Calculated properties

[r²SCAN] Fe7Pb (I4/mmm) (remark: doubtful: it includes the strain energy of another functional's geometry): formation energy = 0.2 eV/atom
[r²SCAN] InSnPS6 (R3): formation energy = -0.3 eV/atom
[SCAN] MgZr3C (Pm-3m): formation energy = -0.4 eV/atom
[HSE] MgCdHg2S4 (R3m): formation energy = -0.7 eV/atom
[vdW-DF-cx] CrPt3Se8 (C2/m) (remark: doubtful: it includes the strain energy of another functional's geometry): formation energy = -0.4 eV/atom
[LAK] Mg3Sc2O6 (R3m) (remark: doubtful: it includes the strain energy of another functional's geometry): formation energy = -3.3 eV/atom
[PET-OMAD-S (machine-learned potential)] Ga8Al4AsPSb10 (Cm): formation energy = -0.1 eV/atom
[r²SCAN] Ca2ScBiO6 (R-3): formation energy = -2.7 eV/atom
[LDA] ScBiS2 (C2/c) (remark: doubtful: it includes the strain energy of another functional's geometry): formation energy = -1.4 eV/atom
[PET-OMAD-S (machine-learned potential)] MgS (P3m1): formation energy = -1.4 eV/atom; vs experiment: MgS (Fm-3m): formation enthalpy = -82.2 kcal/mol (marked doubtful in source)
[PET-OMat-S (machine-learned potential)] HfTa2Co3Zn6 (Cmm2): formation energy = -0.1 eV/atom
[r²SCAN+D3(BJ)] Ag2HgSiSSe3 (Cm) (remark: doubtful: it includes the strain energy of another functional's geometry): formation energy = -0.3 eV/atom
[HSE] V5C4N (R-3m): formation energy = -0.7 eV/atom
[RPA@PBEsol] VNi7 (P-6m2) (remark: doubtful: it includes the strain energy of another functional's geometry): formation energy = 0.0 eV/atom
[r²SCAN+rVV10] Mn2CrSnS6 (R3) (remark: doubtful: it includes the strain energy of another functional's geometry): formation energy = -0.9 eV/atom
[r²SCAN] NbRhCoCu (F-43m): formation energy = -0.2 eV/atom
[vdW-DF-C09] CaPtSe3 (P6_3/mmc) (remark: doubtful: it includes the strain energy of another functional's geometry): formation energy = -0.7 eV/atom
[r²SCAN] Rh4Cu6NiRu (P-1): formation energy = 0.1 eV/atom
[LAK] Hf6AlGaN (F-43m) (remark: doubtful: it includes the strain energy of another functional's geometry): formation energy = -0.5 eV/atom
[GGA-PBEsol] Co2PtAl3 (Cmmm): formation energy = -0.7 eV/atom
[GGA-PBEsol] CuInSn (Fmm2): formation energy = 0.0 eV/atom
[MACE-MPA-0 (machine-learned potential)] SrPtO3 (P6_322): formation energy = -1.7 eV/atom
[WC] BaLaFeTaO6 (I-4): formation energy = -2.7 eV/atom
[optB88-vdW] Sc4ZrAg (P4/mmm) (remark: doubtful: it includes the strain energy of another functional's geometry): formation energy = -0.1 eV/atom
[AM05] YTiPt6 (P4/mmm) (remark: doubtful: it includes the strain energy of another functional's geometry): formation energy = -0.9 eV/atom
[GGA-PBEsol] Co2Al3 (P-3m1): formation energy = -0.4 eV/atom
[GGA-PBEsol] CaPdP (P6_3/mmc): formation energy = -1.0 eV/atom
[r²SCAN] TiAu6In (C2/m): formation energy = -0.2 eV/atom
[GGA-PBEsol] Ta2Ru4NiIr (P4/mmm): formation energy = -0.3 eV/atom
[TM] Fe11Si (Cmmm) (remark: doubtful: it includes the strain energy of another functional's geometry): formation energy = -0.1 eV/atom
[RPA@r²SCAN] V2Cr2C3 (C2/m): formation energy = -0.3 eV/atom
[r²SCAN] Cs2NpCl6 (Fm-3m): formation energy = -2.3 eV/atom; vs experiment: Cs2NpCl6 (P-3m1): formation enthalpy = -1976 kJ/mol (298.15 K, selected value of the NEA critical review)